PBE+D3 run on Bi3Se4 in R-3m, rhombohedral finished: density of states N(E) averaged over approximately E_F ± 0.4 eV = 0.336 states/eV per atom
DFT (PBE) run on ScNi2Si2 in I4/mmm, tetragonal, cobalt substitutional on nickel (Co_Ni), x_Co = 10% finished: lattice constant a = 3.814 Å, c-axis length = 9.609 Å, avg. dopant–NN distance (4 neighbors) = 2.259 Å, volume change per atom = -0.241 %
DFT (PBE) run on Sb in C2/m, monoclinic, substitutional tin impurity (Sn_Sb), 6.25% Sn-doped, under -1% (10-10) epitaxial strain (remark: doubtful) finished: density of states N(E) averaged over approximately E_F ± 0.4 eV = 0.248 states/eV per atom
vdW-DF run on ordered HgSe0.5Te0.5 in P3m1, trigonal, neutral mercury-on-tellurium antisite (Hg_Te), supercell size: 36 atoms finished: calculated HOMO-LUMO energy gap ΔE_HL = 0.000 eV
PW91 run on ordered SnSe0.5S1.5 in R-3m, rhombohedral (remark: doubtful: it includes the strain energy of another functional's geometry) finished: formation energy = -0.38 eV per atom
rSCAN run on cubic SrF2, (111)-oriented surface, 16.6 Å thick (remark: doubtful: it includes the strain energy of another functional's geometry) finished: surface energy = 0.44 J/m²; vs experiment: surface energy = 0.43 J/m² (single crystal, (111) face, cleavage)
DFT (PBEsol) run on RuGe in Pm-3m, (110) surface, 8.5 Å film finished: mean nearest-neighbour distance = 2.542 Å, separation of the film's two opposite outermost atomic planes = 6.554 Å, shortest interatomic distance = 2.496 Å
HSE06@PBE run on wurtzite InP in P63mc, (10-10) surface, 3.6 Å film finished: EA = 3.41 eV; vs experiment: InP (F-43m): electron affinity = 4.38 eV (p-type)
DFT (PBE) run on baddeleyite-type HfO2 finished: lattice constant a = 5.161 Å, lattice constant b = 5.212 Å, c-axis length = 5.352 Å, density = 9.850 g/cm^3, mean nearest-neighbour distance = 2.087 Å, lattice angle β of the conventional cell = 99.66 °; vs experiment: a = 5.117, b = 5.175, c = 5.291 Å (on the paper's own axes), density = 10.108 g/cm³ (monoclinic, baddeleyite type, 298 K, X-ray density)
DFT-LDA run on Pd2Si in P31m, trigonal, neutral palladium-on-silicon antisite (Pd_Si) (site 2 of 2), supercell size: 27 atoms finished: mean outward NN displacement Δr around the defect = 0.116 Å, maximum atomic displacement in the host lattice = 0.281 Å
r2SCAN meta-GGA run on VMnCrAlO6 in R3, rhombohedral (remark: doubtful: it includes the strain energy of another functional's geometry) finished: formation energy = -2.58 eV per atom
PBE0@PBE run on InGaAl2N4 in P-42m, tetragonal finished: calculated largest eigenvalue gap in the neighborhood of the Fermi level = 3.571 eV, calculated HOMO-LUMO energy gap ΔE_HL = 3.571 eV
optB86b-vdW run on NiCu2Al3 in P-3m1, trigonal, (10-10)-oriented surface, 7.1 Å thick (remark: doubtful: it includes the strain energy of another functional's geometry) finished: surface energy = 1.53 J/m²
HSE06@PBE run on ZnO, film with its surfaces parallel to the (10-10) planes, thickness ~11 Å, Mg replacing the outermost Zn atoms finished: EA = 3.82 eV
MACE-MPA-0+D3(BJ) (machine-learned potential) run on GaAl2As3 in I-4m2, tetragonal, neutral gallium self-interstitial (Ga_i), 30-atom cell, chemical potentials of the pure elements finished: E_form = 1.88 eV
DFT (PBEsol) run on hexagonal-diamond Ge in P63/mmc, neutral Cu interstitial, 48-atom cell finished: maximum atomic displacement in the host lattice = 0.036 Å
DFT (PBE) run on In2GaAs3 in Imm2, orthorhombic, (100)-oriented surface, 4.3 Å thick finished: EA = 3.65 eV
PET-OMAD-S (machine-learned potential) run on β-Ga2Se3 in Cc, monoclinic finished: volume per atom = 24.3 Å^3/atom; vs experiment: volume = 24.56 Å³/atom (diffraction)
PET-OMat-S+D3(BJ) (machine-learned potential) run on LiInO2 in P4/nmm, neutral Li-on-In antisite, under +1.5% of biaxial strain in the (001) plane (on the ordered crystal's own axes), 32-atom cell, from the pure elements finished: E_form = 2.39 eV
PET-OMAD-S (machine-learned potential) run on TaC in F-43m, (110) surface, 13.6 Å film finished: surface energy = 2.50 J/m²; vs experiment: TaC (phase not stated): mean surface energy = 1.29 J/m² (1373 K)
WC run on In2CS in R3m, rhombohedral, (11-20)-oriented surface, 5.8 Å thick finished: EA = 4.35 eV
DFT (PBE) run on InAlPAs in P3m1 finished: lattice constant a = 4.115 Å, c-axis length = 13.56 Å, density = 4.136 g/cm^3, mean nearest-neighbour distance = 2.479 Å, shortest interatomic distance = 2.387 Å
r2SCAN+rVV10 run on ordered Ge2.5Si0.5N4 in I-4, tetragonal, bismuth substitutional on germanium (Bi_Ge) (site 2 of 2), x_Bi = 10% finished: calculated largest eigenvalue gap in the neighborhood of the Fermi level = 0.374 eV, calculated HOMO-LUMO energy gap ΔE_HL = 0.000 eV
DFT (PBEsol) run on LiH in Fm-3m finished: volume per atom = 8.0 Å^3/atom; vs experiment: volume = 8.16 Å³/atom (diffraction)